compound, space group, system, experiment, functional, volume [A^3/atom]
Bi₂SbSe₃, "P3m1, No. 156", ε_biax = +1% in the (0001) plane, -, PBE+D3(BJ), 29
GeSiO₄, "P2₁/c, No. 14", [010] axis strained uniaxially by +1%, -, GGA-PBEsol, 9
Cd₃SeTe₂, "C222, No. 21", ε_biax = -1.5% in the (100) plane, -, r2SCAN meta-GGA, 29
rhombohedral elemental bismuth, -, -, volume 35.39 Å³/atom (diffraction), GGA-PBEsol, 34
Al₂TaNbS₈, "C2, No. 5", ε_biax = +3% in the (001) plane, -, GGA-PBEsol, 26
α-Sn, Fd-3m, -, volume 34.19 Å³/atom (diffraction), GGA-PBE, 37
hafnium titanate (HfTiO₄), "C2/m, No. 12", ε_biax = -1.6% in the (001) plane, -, PET-OMAD-S (machine-learned potential), 12
FeSi-type cobalt monosilicide, -, ε_biax = -3% in the (001) plane, -, PET-OMat-S+D3(BJ) (machine-learned potential), 10
Rb2AgInCl6 double perovskite, Fm-3m, -, -, PET-OMat-S+D3(BJ) (machine-learned potential), 28
Ge₃Sn, "P3m1, No. 156", -, -, r2SCAN meta-GGA, 26
Pb5STe4, I4/mmm, -, -, CHGNet 0.3.0 (machine-learned potential), 34
Pt4Ni4GeSi7, Pm, -3.6% biaxial strain in the (001) plane, -, GGA-PBEsol, 13
B1 yttrium monoarsenide, -, -, volume 24.21 Å³/atom (diffraction), GGA-PBE, 25
δ-H₃AlO₃, -, -, H3AlO3 (P21/c): volume 7.64 Å³/atom (diffraction), MACE-MPA-0 (machine-learned potential), 7
Sn4ZnSe5, I4/mmm, at 6 GPa, -, MACE-MPA-0 (machine-learned potential), 24
SnSi₃C₄, "P3m1, No. 156", -, -, MACE-MPA-0 (machine-learned potential), 12
high quartz (silicon(IV) oxide), -, [11-20] axis strained uniaxially by +1%, unstrained SiO2 (P6222): volume 13.23 Å³/atom (diffraction), non-SCC DFTB (tight binding), 13
Be₃ZnSe₄, "R3m, No. 160", -, -, GGA-PBEsol, 18
HfPtSe₄, "P2/m, No. 10", [001] axis strained uniaxially by +1.5%, -, MACE-MPA-0+D3(BJ) (machine-learned potential), 23
CuO, F-43m, -, CuO (C2/c): volume 9.85 Å³/atom (diffraction), GGA-PBE, 12
MgZn₂O₃, "I-4m2, No. 119", ε_biax = -1.2% in the (001) plane, -, GGA-PBEsol, 12
ScGa3Al2As6, P3m1, -, -, GGA-PBEsol, 24
VWO₅, "Amm2, No. 38", -, -, GGA-PBEsol, 12
KScO₂, "R-3m, No. 166", [1-100] axis strained uniaxially by +3%, -, PET-MAD-S 1.6 (machine-learned potential), 14